Simulation summary

Fe₂PtNi (space group No. 47), (010) biaxial strain, ε∥ = +1.6%, ε⊥ = 0; WC; D(E) averaged from about 0.2 eV below to about 0.2 eV above EF: 0.648 states/eV per atom; mean Fermi speed: 3.960 10⁵ m/s; spin polarization near EF: -47.30 %; maximum local spin moment: 2.708 Bohr magnetons
BaPt₅ (space group No. 191), under biaxial strain of -1.5% in the (0001) plane; DFT-PBEsol; D(E) averaged from about 0.2 eV below to about 0.2 eV above EF: 0.624 states/eV per atom
MoVS₄ (space group No. 187), under biaxial strain of +0.5% in the (0001) plane; DFT (r2SCAN); D(E) averaged from about 0.2 eV below to about 0.2 eV above EF: 0.132 states/eV per atom; spin polarization near EF: -54.85 %; maximum local spin moment: 0.986 Bohr magnetons
MoRu (space group No. 187), under 2.5 GPa pressure; DFT (r2SCAN); D(E) averaged from about 0.2 eV below to about 0.2 eV above EF: 0.841 states/eV per atom; mean Fermi speed: 5.338 10⁵ m/s
LaTi₂BiO₆ (space group No. 155), under biaxial strain of +1.6% in the (0001) plane; DFT (r2SCAN); D(E) averaged from about 0.2 eV below to about 0.2 eV above EF: 0.338 states/eV per atom
hcp Au (space group P63/mmc), +0.8% biaxial strain in the (11-20) plane; DFT (LDA) (remark: doubtful); D(E) averaged from about 0.2 eV below to about 0.2 eV above EF: 0.314 states/eV per atom
Ir₂ZnC₂ (space group No. 139); DFT-PBE; D(E) averaged from about 0.2 eV below to about 0.2 eV above EF: 0.235 states/eV per atom
Zr₂Se₃Te (space group No. 8), under biaxial strain of -0.5% in the (100) plane; DFT (LDA) (remark: doubtful); D(E) averaged from about 0.2 eV below to about 0.2 eV above EF: 0.161 states/eV per atom
WRe₂ (space group No. 69); WC; D(E) averaged from about 0.2 eV below to about 0.2 eV above EF: 0.934 states/eV per atom
rock-salt CdTe; DFT-PBE; D(E) averaged from about 0.2 eV below to about 0.2 eV above EF: 0.440 states/eV per atom; mean Fermi speed: 5.398 10⁵ m/s
Mn₃Ga (space group No. 11), (010) biaxial strain, ε∥ = +1%, ε⊥ = 0; DFT-PBE (remark: doubtful: the run may have ended in a false, metastable or unconverged electronic or spin state); D(E) averaged from about 0.2 eV below to about 0.2 eV above EF: 0.809 states/eV per atom; maximum local spin moment: 2.741 Bohr magnetons [measured: unstrained Mn3Ga (I4/mmm): ordered moment = 2 μB (powder, for Mn, neutron diffraction)]
Sc₂PI (space group No. 69), under 3 GPa pressure; WC; D(E) averaged from about 0.2 eV below to about 0.2 eV above EF: 0.608 states/eV per atom